DFT results

[DD-RSH-CAM] beta-OPb, +2% [010] uniaxial strain: calculated Eg = 3.31 eV [expt.: unstrained OPb (Pbcm): band gap 2.7 eV (at an unstated temperature)]
[r2SCAN-L] FeMnPd₂ (space group I4/mmm, no. 139) (remark: not the ground state): calculated Eg = 0.00 eV
[HSEsol+SOC] Tl3ClBr2 (space group P-3m1): calculated Eg = 2.37 eV
[PBE0] Al₂Se₃ (space group Imm2, no. 44): calculated Eg = 3.20 eV [expt.: Al2Se3 (α): band gap 3.1 eV]